Task: estimate the LDA result for CaPtWO6 (No. 149) (remark: doubtful).
Answer: electron effective mass 3.70 m_e

Q: What does r2SCAN+D3(BJ) give for B2AsP (Cm)?
A: The highest zone-centre vibration of the computed cell is 783.0 cm⁻¹.

Q: What does r2SCAN+D3(BJ) give for Ba2SrAg (No. 123) (remark: doubtful: it includes the strain energy of another functional's geometry)?
A: The formation energy is -0.1 eV/atom.

Q: What does PET-OMat-S (machine-learned potential) give for IrNiSi4 (No. 123) (remark: without LO-TO splitting)?
A: The highest zone-center phonon is 424 cm-1.

Q: What does HISS give for Co2AlSi (No. 225) (-0.8% biaxial strain in the (110) plane) (remark: without LO-TO splitting)?
A: The highest zone-center phonon is 394 cm-1.

Q: What does PET-OMat-S (machine-learned potential) give for Y2Hf2GeSi (No. 99)?
A: The formation energy is -0.6 eV/atom.

Task: estimate the GFN1-xTB (tight binding) result for InGa5As6 (No. 157) (+3% uniaxial strain along [11-20], other dimensions held).
Answer: lowest optical phonon at the zone centre (negative if imaginary) 42.74 cm⁻¹

Task: estimate the r2SCAN+rVV10 result for PbHgSe2 (No. 160).
Answer: formation energy -0.2 eV/atom

Task: estimate the r2SCAN result for Lu2TaNbSe8 (No. 3).
Answer: formation energy -1.2 eV/atom

Task: estimate the GW (G0W0 from PBEsol) result for LiCaAs (P4/nmm).
Answer: calculated smallest direct gap 1.756 eV

Q: What does r2SCAN give for VAu7 (No. 225)?
A: The magnetic moment is 0.4 μB/atom.

Q: What does r2SCAN give for Sr4SeS5 (No. 8)?
A: The density is 3.715 g/cm³, the mean distance to the nearest neighbour is 2.680 Å, the lattice constant a is 8.683 Å, the lattice constant b is 7.871 Å, the lattice constant c is 7.715 Å and the β of the conventional cell is 90.93 °.

Task: estimate the HSE06 result for CdTaN2 (I41/amd).
Answer: formation energy -0.1 eV/atom

Task: estimate the PET-MAD-S 1.6 (machine-learned potential) result for BaGaAlSe4 (P4/nbm).
Answer: volume 29 Å³/atom

Task: estimate the PET-OMat-S (machine-learned potential) result for CaSnTe2 (No. 123).
Answer: formation energy -1.0 eV/atom

Task: estimate the PBEsol result for wurtzite indium monophosphide (No. 186) (-1.6% uniaxial strain along [11-20]).
Answer: calculated smallest direct gap 0.580 eV
When InP (P63mc) is measured, the band gap is 1.42 eV (nanostructure, 300 K, photoluminescence).